DFT results

We ran DFT (PBE) on κ-AlFe3C and found that its heat of formation is -0.2 eV/atom.
When rhombohedral AlBiO3 in R3c (under biaxial strain of -1.5% in the (0001) plane) is calculated with DFT-LDA, the m_e* is 0.35 m₀.
When ZrTiSi2 in Pmmm (at 16 GPa) is calculated with r2SCAN meta-GGA, the mean density of states in a window of roughly ±0.2 eV centred on E_F is 0.426 states/eV per atom and the mean Fermi velocity ⟨v_F⟩ is 5.841 10⁵ m/s.
We ran SevenNet-0 (machine-learned potential) on Hf3TiC3N in R3m (under biaxial strain of +1% in the (0001) plane) and found that its average volume per atom is 12 Å³ per atom.
When Zn2TeS in P-4m2 is calculated with DFT (PBE) (remark: without LO-TO splitting), the top zone-centre optical mode is 250 1/cm.
We ran GW (G0W0 from PBE) on TiHfS4 in Pc and found that its calculated direct band gap is 1.536 eV.
We ran revPBE on NbTaN2 in C2/m (under biaxial strain of -3% in the (001) plane) and found that its mean density of states in a window of roughly ±0.2 eV centred on E_F is 0.174 states/eV per atom.
When PdSr2O3 in Immm is calculated with r2SCAN meta-GGA, the lowest q = 0 optical phonon frequency ν_opt (minus sign if imaginary) is -89.49 1/cm.
We ran r2SCAN meta-GGA on Ga4PAs3 in Pmm2 and found that its calculated density is 5.026 g/cm³, its mean nearest-neighbour distance is 2.409 angstrom, its a is 3.966 angstrom, its unit-cell parameter b is 7.937 angstrom, its unit-cell parameter c is 5.612 angstrom and its mean distance d_avg of the 4 nearest atoms from the Ga site is 2.430 angstrom.
We ran revTPSS on Mg14ZnIn in Amm2 and found that its mean density of states in a window of roughly ±0.4 eV centred on E_F is 0.375 states/eV per atom.
When TiHfMgO5 in Amm2 (under biaxial strain of -2% in the (100) plane) is calculated with SevenNet-0 (machine-learned potential), the total energy per atom referenced to zero strain is 10.22 meV per atom and the avg. in-plane stress (+ = tension) is -6.643 GPa.
When Sn2InAu2Ag3 in Pm is calculated with DFT (PBEsol), the heat of formation is -0.1 eV/atom.
We ran PBE+D3(BJ) on As2Te2Se in R3m and found that its average volume per atom is 25 Å³ per atom.
When brookite titania ([001] axis strained uniaxially by -2%) is calculated with PET-OMAD-S (machine-learned potential), the total energy per atom referenced to zero strain is 2.602 meV per atom and the axial stress under uniaxial loading (tensile positive) is -3.941 GPa.
We ran PET-OMat-S (machine-learned potential) on GaCuSSe in P3m1 (under biaxial strain of +0.5% in the (11-20) plane) and found that its average volume per atom is 21 Å³ per atom.
We ran LAK on Pb2ZrHfO6 in I4mm and found that its average volume per atom is 15 Å³ per atom.
In experiments on Fe3Si (Fm-3m), the saturation moment per atom is 1.2 μB (saturation magnetization). We ran DFT (PBEsol) on triiron silicide (Fe3Si) in Pm-3m and found that its magnetization M is 1.5 Bohr magnetons per atom.
When Ge5SiN8 in I-4 is calculated with DFT (PBE) (remark: doubtful), the hole effective mass m_h* harmonically averaged over directions is 1.489 m₀.
Experiment gives unstrained ZnS (4H, P63mc) a band gap of 3.85 eV. We ran DFT-LDA on 4H-ZnS in P63mc (+1.5% biaxial strain in the (0001) plane) and found that its calculated direct band gap is 1.881 eV.
We ran DFT (PBEsol) on Al2Ga3InP6 in R3 ([1-100] axis strained uniaxially by +0.5%) and found that its mean ε_trans is -0.121 %.
We ran PET-OMat-S (machine-learned potential) on CoLiOSe in R3m and found that its elastic stiffness coefficient c11 is 179.9 GPa, its elastic stiffness coefficient c12 is 62.94 GPa, its elastic stiffness coefficient c13 is 8.27 GPa, its elastic stiffness coefficient c33 is 37.88 GPa and its elastic stiffness coefficient c44 is -14.50 GPa.
Experimentally, unstrained ZnSe (wurtzite, P63mc) has a = 4 Å (metastable phase) and a density of 5.26 g/cm³ (300 K). We ran DFT (PBEsol) on wurtzite zinc(II) selenide in P63mc (under biaxial strain of +2% in the (0001) plane) and found that its a is 4.059 angstrom, its unit-cell parameter c is 6.461 angstrom, its calculated density is 5.199 g/cm³, its mean nearest-neighbour distance is 2.452 angstrom, its shortest center-to-vertex distance in the Zn coordination polyhedron is 2.452 angstrom and its distance from zinc to the furthest atom in its first coordination sphere is 2.470 angstrom.
We ran PET-MAD-S 1.6 (machine-learned potential) on ZrHf2Y in P-6m2 and found that its elastic stiffness coefficient c44 is 39.21 GPa, its Poisson's ratio (Voigt–Reuss–Hill average) is 0.241, its longitudinal acoustic velocity (polycrystalline average) is 3.787 km s⁻¹, its shear sound speed (polycrystalline) is 2.211 km s⁻¹ and its θ_D from the mean sound velocity is 250.9 K.
We ran DFT (PBEsol) on NbTaSi4 in P2 (shear strain of +1.12% between the [001] and [100] directions) and found that its mean density of states in a window of roughly ±0.4 eV centred on E_F is 0.306 states/eV per atom, its total energy per atom referenced to zero strain is 0.817 meV per atom and its shear component of the stress tensor is 1.614 GPa.